First-principles data

hexagonal WSi2 [P6222] was studied in r2SCAN, where its lattice constant a equals 4.582 Å, its lattice constant c equals 6.611 Å, its density equals 9.948 g/cm³, its mean distance to the nearest neighbour equals 2.564 Å, its shortest distance from W to its first shell of neighbours equals 2.577 Å and its longest distance from W to its first shell of neighbours equals 2.670 Å. Experimentally, it has a = 4.61, c = 6.415 Å (hexagonal C40, metastable phase) and a density of 10.12 g/cm³ (CrSi2 type (C40), X-ray density).
Within r2SCAN, HfTi$_{4}$N [C2/c] (+1.2% biaxial strain in the (010) plane) is found to have a lattice constant a of 13.43 Å, a lattice constant b of 5.167 Å, a lattice constant c of 5.755 Å, a density of 6.621 g/cm³, a mean distance to the nearest neighbour of 2.222 Å and a shortest distance from Hf to its first shell of neighbours of 2.954 Å.
HgCdSeTe [P-4m2] was studied in r2SCAN, where its lattice constant a equals 4.521 Å, its lattice constant c equals 12.62 Å, its density equals 6.689 g/cm³ and its mean distance to the nearest neighbour equals 2.740 Å.
Within r2SCAN, Co3PtCu4 [P2/m] (+1.6% biaxial strain in the (001) plane) is found to have a lattice constant a of 5.368 Å, a lattice constant b of 2.663 Å, a lattice constant c of 6.740 Å, a density of 10.79 g/cm³, a mean distance to the nearest neighbour of 2.483 Å and a shortest distance from Pt to its first shell of neighbours of 2.575 Å.
Ba$_{2}$In$_{2}$O$_{5}$ (barium indium oxide) [Ima2] was studied in r2SCAN, where its lattice constant a equals 16.71 Å, its lattice constant b equals 6.145 Å, its lattice constant c equals 5.989 Å, its density equals 6.311 g/cm³, its mean distance to the nearest neighbour equals 2.218 Å and its shortest distance from O to its first shell of neighbours equals 2.046 Å. In the lab, Ba2In2O5 (Ima2) shows a = 16.754, b = 6.105, c = 5.973 Å (diffraction, on the paper's own axes).
Within PBEsol, FeCo$_{3}$ [Pmmn] (at 2.5 GPa) is found to have a lattice constant a of 3.934 Å, a lattice constant b of 4.865 Å, a lattice constant c of 8.477 Å, a density of 9.524 g/cm³, a mean distance to the nearest neighbour of 2.414 Å and a shortest distance from Co to its first shell of neighbours of 2.412 Å.
Pt$_{3}$TiTeSe$_{7}$ [Cm] (-0.8% biaxial strain in the (001) plane) was studied in r2SCAN+D3(BJ), where its lattice constant a equals 11.53 Å, its lattice constant b equals 7.330 Å, its lattice constant c equals 8.466 Å, its density equals 8.137 g/cm³, its mean distance to the nearest neighbour equals 2.494 Å and its shortest distance from Te to its first shell of neighbours equals 2.637 Å.
CrZn [P4/nmm] (spins parallel) was studied in PBEsol, where its lattice constant a equals 2.924 Å, its lattice constant c equals 5.843 Å, its density equals 7.803 g/cm³ and its mean distance to the nearest neighbour equals 2.437 Å.
MnAu$_{2}$Sn [Fm-3m] (-0.75% uniaxial strain along [111]) was studied in PBEsol, where its lattice constant a equals 6.591 Å, its density equals 13.16 g/cm³, its mean distance to the nearest neighbour equals 2.831 Å, its shortest distance from Mn to its first shell of neighbours equals 2.828 Å, its longest distance from Mn to its first shell of neighbours equals 2.863 Å and its mean transverse strain equals 0.278 %.
Sc$_{5}$Co [C2/m] (-1% biaxial strain in the (001) plane) was studied in r2SCAN, where its lattice constant a equals 10.97 Å, its lattice constant b equals 3.245 Å, its lattice constant c equals 7.753 Å, its density equals 3.678 g/cm³, its mean distance to the nearest neighbour equals 2.759 Å and its shortest distance from Co to its first shell of neighbours equals 2.594 Å.
Sc$_{2}$Cu$_{2}$Ga [P4/mbm] (+2.4% uniaxial strain along [110]) was studied in r2SCAN, where its lattice constant a equals 6.967 Å, its lattice constant c equals 3.501 Å, its density equals 5.606 g/cm³, its mean distance to the nearest neighbour equals 2.592 Å, its shortest distance from Ga to its first shell of neighbours equals 2.730 Å and its longest distance from Ga to its first shell of neighbours equals 2.777 Å.
Within r2SCAN, MgPb$_{3}$S$_{3}$Se [R3m] (+4.5% biaxial strain in the (0001) plane) is found to have a lattice constant a of 4.289 Å, a lattice constant c of 39.38 Å, a density of 6.519 g/cm³, a mean distance to the nearest neighbour of 2.937 Å, a shortest distance from S to its first shell of neighbours of 2.798 Å and a longest distance from S to its first shell of neighbours of 3.030 Å.